Calculations on wurtzite cadmium(II) telluride with B3LYP yield a calculated smallest direct gap of 1.668 eV. In the lab, CdTe (P63mc) shows a band gap of 1.47 eV (film, UV-Vis absorption).
Calculations on AlWO4 (space group Cmmm) with LDA yield an electronic density of states near the Fermi level (within about 0.2 eV) of 0.218 states/eV per atom.
With PBEsol+DMFT, we obtain for Ga3Co2Zr3 (space group P-62m) (applied [1-100]–[0001] shear of +6.75%) a highest long-lived on-site d-electron moment in the paramagnetic (PM) phase of 0.130 Bohr magnetons, a largest instantaneous d-shell moment m_inst of 1.427 Bohr magnetons and a ratio of the quasiparticle effective mass to the band mass of 1.144.
Calculations on SnGaIrCa (space group Cmc2_1) with HSE06 yield an electronic density of states near the Fermi level (within about 0.2 eV) of 0.369 states/eV per atom.
With r2SCAN+D3(BJ), we obtain for AuCl3 (space group P21/c) (at 1 GPa) a calculated bandgap of 1.37 eV.
Calculations on ordered ZrTa0.5Nb0.5Ge (space group Immm) ((001) biaxial strain, ε = +2.4%) with r²SCAN (remark: doubtful: the average over energy may be far from the value at the Fermi level itself, and can even change the other way) yield an electronic density of states near the Fermi level (within about 0.2 eV) of 0.474 states/eV per atom.
With r²SCAN, we obtain for Al5Ga3N7P (space group P3m1) a volume per atom of 11.7 A^3/atom.
Calculations on C4H10N2O4 (space group P2_12_12_1) (P = 2 GPa) with PET-MAD-S 1.6+D3(BJ) (machine-learned potential) yield a lowest zone-center optical phonon frequency (negative if imaginary) of 53.16 cm⁻¹.
With HSE06, we obtain for AlGa6P6As (space group R3m) (P = 4 GPa) a volume per atom of 19.9 A^3/atom.
Calculations on PtMo3B4 (space group Pmmm) with PBEsol (remark: doubtful: two programs disagree under PBEsol) yield an Im(ñ) at 589 nm of 3.673 and an Im(ñ) at 193 nm of 2.184.
With r2SCAN+rVV10, we obtain for carbon diselenide (space group P4_2/mnm) (P = 4 GPa, initial space group P42/mnm) a volume per atom of 22.9 A^3/atom.
Calculations on Al2CuPSe2 (space group I-4m2) with r²SCAN yield a volume per atom of 21.2 A^3/atom.
Calculations on SnCdPb2S4 (space group R3m) with PBEsol yield a volume per atom of 23.6 A^3/atom.
Calculations on In3Np (space group Pm-3m) with PBEsol yield a polycrystalline shear modulus in the Voigt-Reuss-Hill approximation of 46.92 GPa, a Hill-averaged Young's modulus of 116.2 GPa, a maximum atom-resolved spin moment of 3.888 Bohr magnetons, a Hill-averaged Poisson ratio of 0.238, a longitudinal wave velocity of the polycrystalline aggregate of 3.655 km s⁻¹ and a polycrystalline shear wave velocity of 2.143 km s⁻¹. As measured, it has an ordered moment of 1.5 μB (for Np, 4 K, Mössbauer spectroscopy).
With PBEsol, we obtain for PtFe3Mn4 (space group Fmmm) (cell parameters taken from Mn4Fe3Ni) an electronic density of states near the Fermi level (within about 0.2 eV) of 1.350 states/eV per atom, a spin polarization ratio near the Fermi energy of 37.42 % and a maximum atom-resolved spin moment of 2.190 Bohr magnetons.
Calculations on AuAgIr8 (space group P2/m) with PET-OMat-S (machine-learned potential) yield a lowest zone-center optical phonon frequency (negative if imaginary) of 56.16 cm⁻¹.
Calculations on ZrCa2O4 (space group I4/mmm) with vdW-DF yield a hole effective mass (harmonic mean over directions) of 1.469 m_0.
With r²SCAN, we obtain for zinc-blende beryllium selenide a Hill-averaged Poisson ratio of 0.215, a longitudinal wave velocity of the polycrystalline aggregate of 6.054 km s⁻¹, a polycrystalline shear wave velocity of 3.647 km s⁻¹ and a Debye temperature from elastic constants of 464.8 K.
Calculations on GaCo3 (space group Pm-3m) with r²SCAN yield a net magnetic moment μ of 1.14 Bohr magnetons per atom.
Calculations on GaBrF (space group P-1) with GW (G0W0 from PBEsol) yield a calculated smallest direct gap of 4.455 eV.
With MACE-MPA-0 (machine-learned potential), we obtain for ordered Ge1.25Si1.75C (space group Pm) a polycrystalline shear modulus in the Voigt-Reuss-Hill approximation of 49.27 GPa, a Hill-averaged Young's modulus of 130.0 GPa, a Hill-averaged Poisson ratio of 0.319, an empirical Vickers hardness estimate of 7.440 GPa, a longitudinal wave velocity of the polycrystalline aggregate of 6.779 km s⁻¹ and a polycrystalline shear wave velocity of 3.496 km s⁻¹.
With PET-OMAD-S+D3(BJ) (machine-learned potential), we obtain for C12H16CdN2S8 (space group C2/m) a formation energy per atom of -0.04 eV/atom.
Calculations on BiCoLa4Sb (space group Amm2) (ε_[100] = -1.5%, uniaxial) with HSE06 yield an electronic density of states near the Fermi level (within about 0.2 eV) of 0.515 states/eV per atom, a strain energy of 1.858 meV/atom and a uniaxial tensile stress (negative in compression) of -1.198 GPa.
Calculations on tetrabromostannane (space group C2/c) (P = 8 GPa) with GW (G0W0 from HSE06) yield a calculated smallest direct gap of 4.179 eV.